Calculated properties

| compound | symmetry | case | experiment | theory | remark | result |
|---|---|---|---|---|---|---|
| trigonal Al2 O6 Y1 Yb1 | P-3m1 | +1.2% shear strain between [1-100] and [0001] | - | PBE0 | 4f levels left out | calculated bandgap 6.15 eV |
| NaCl | Fm-3m | on the lattice of NaBr | unstrained NaCl (NaCl type, Fm-3m): band gap 8.5 eV | GW (G₀W₀@PBE) | - | calculated minimum direct energy gap 7.609 eV |
| Al2O3 | Pbcn | - | Al2O3 (R-3c): volume 8.50 Å³/atom (diffraction) | GGA-PBEsol | - | volume per atom 8.4 Å³/atom |
| SrCaTi2O6 | P4/mmm | - | - | GGA-PBE | - | calculated bandgap 1.86 eV |
| 2H-ZnSe | - | -1% biaxial strain in the (0001) plane | - | r²SCAN | doubtful: it includes the strain energy of another functional's geometry | ΔE vs. the undeformed cell 4.413 meV per atom |
| In4AlP2Sb3 | R3m | +1.5% biaxial strain in the (0001) plane | - | GGA-PBEsol | - | volume per atom 30.3 Å³/atom |
| orthorhombic Ba1 Hf1 O6 Sn1 Sr1 | Pmmm | - | - | GGA-PBE | - | formation enthalpy -2.80 eV per atom |
| tetragonal Cr1 Nb1 Si6 W1 | I4mm | - | - | GGA-PBE | - | formation enthalpy -0.37 eV per atom |
| monoclinic Br3 Cl3 Cu2 Rb2 | Cm | - | - | PET-OMat-S (machine-learned potential) | - | formation enthalpy -1.13 eV per atom |
| hexagonal B1 Ga1 N1 P1 | P-6m2 | on the lattice of AlBNP | - | PBE0 | - | calculated minimum direct energy gap 1.356 eV |
| CaZnFe4O8 | R3m | -1.5% uniaxial strain along [1-100] | - | rigid-ion Morse (force field) | - | ΔE vs. the undeformed cell 1.437 meV per atom; axial stress under uniaxial loading (tensile positive) -2.776 GPa |
| rhombohedral Al1 Co1 Ni2 | R3m | - | - | EAM (force field) | doubtful: it relaxed to a cell whose proportions differ from the given one's by over 8%; without LO-TO splitting | top zone-centre optical mode 314 cm-1 |
| tetradymite-type Sb2SeTe2 | R-3m | +3% uniaxial strain along [11-20] | unstrained Sb2SeTe2 (R-3m): band gap 0.34 eV (296 K, optical transmission) | DFT-LDA | - | calculated bandgap 0.00 eV |
| rhombohedral C1 Hf1 N3 Zr3 | R3m | +1.5% uniaxial strain along [1-100], other dimensions held | - | PET-OMat-S (machine-learned potential) | - | ΔE vs. the undeformed cell 3.426 meV per atom; axial stress under uniaxial loading (tensile positive) 5.961 GPa |
| tetragonal Pb1 Pt2 S2 Te1 | P-4m2 | +1.6% biaxial strain in the (100) plane | - | GGA-PBE | doubtful | density of electronic states g(E) within roughly 0.4 eV on either side of the Fermi level 0.297 states/eV per atom |
| monoclinic Ta3 W4 | C2/m | - | - | MACE-MPA-0 (machine-learned potential) | - | formation enthalpy -0.08 eV per atom |
| tetragonal Ga2 Pt1 | P4/mmm | - | - | r²SCAN | - | density of electronic states g(E) within roughly 0.2 eV on either side of the Fermi level 0.365 states/eV per atom; average Fermi velocity 8.306 10⁵ m/s |
| rhombohedral Ga1 N2 Sc1 | R-3m | - | - | DFT-LDA | - | effective mass of electrons 0.49 m0 |
| B31 NiSi | - | at 15 GPa | - | GGA-PBEsol | - | density of electronic states g(E) within roughly 0.2 eV on either side of the Fermi level 0.223 states/eV per atom |
| TaNbP2 | Imm2 | - | - | GGA-PBEsol | - | incompressibility 211 GPa |
| tetragonal Ca1 Cd1 Sn2 | P4/mmm | - | - | GGA-PBEsol | doubtful | average Fermi velocity 7.058 10⁵ m/s |
| SrPbHf2O6 | Pmm2 | - | - | GGA-PBE | - | volume per atom 14.4 Å³/atom |
| rhombohedral Si1 Sn1 | R3m | +5.4% shear strain between [1-100] and [11-20] | - | GGA-PBEsol | doubtful | ΔE vs. the undeformed cell 6.508 meV per atom |
| tetragonal Cd1 In2 Se4 | P-42m | +1% biaxial strain in the (001) plane | unstrained Cd1 In2 Se4 (α, P-42m): electron mass 0.15 m_e (300 K, thermoelectric power) | r²SCAN | - | effective mass of electrons 0.15 m0 |